Simulation summary

Calculations on EuPdAs in P63/mmc, No. 194 with DFT-r2SCAN yield a density ρ of 8.33 g/cm³, a signed distance to the hull of all other phases (positive above) of -69 meV per atom, a cohesion energy of 4.21 eV atom⁻¹ and a N(EF) of 1.29 per eV per atom.

With DFT-r2SCAN, we obtain for Hf2TaOs5Ga2 in R-3m, No. 166 a shear elastic modulus of 114 GPa and a modulus of elasticity in tension of 299 GPa.

Calculations on ThB12 in Fm-3m with DFT-r2SCAN yield a density ρ of 5.48 g/cm³, a signed distance to the hull of all other phases (positive above) of 27 meV per atom, a cohesion energy of 6.43 eV atom⁻¹ and a N(EF) of 0.12 per eV per atom.

With RPBE, we obtain for YB4 in P4/mbm (compare: elements) a GGA-RPBE atomic volume of 10.34 A^3/atom and a RPBE formation energy of -0.585 eV atom⁻¹. Experimentally, it has a volume of 10.16 Å³/atom (diffraction) and a formation enthalpy of -261.7 kJ/mol (UB4 type, 298 K, reaction calorimetry with Pt).

Calculations on Ca2ThMn4Si4 in I4mm, No. 107 with DFT-r2SCAN yield a density ρ of 5.07 g/cm³, a signed distance to the hull of all other phases (positive above) of 79 meV per atom, a cohesion energy of 4.29 eV atom⁻¹ and a N(EF) of 0.40 per eV per atom.

With DFT-PBE, we obtain for Z-phase CrTaN in P4/nmm, No. 129 a density ρ of 12.20 g/cm³, a signed distance to the hull of all other phases (positive above) of -7 meV per atom, a cohesion energy of 6.61 eV atom⁻¹ and a N(EF) of 0.34 per eV per atom.

Calculations on ordered Rb0.75K1.25O in P-43m, No. 215 with DFT-r2SCAN yield a heat of formation of -1.12 eV atom⁻¹.

Calculations on Rb2MnCrO4 in I-4 with DFT-PBE yield a heat of formation of -1.69 eV atom⁻¹.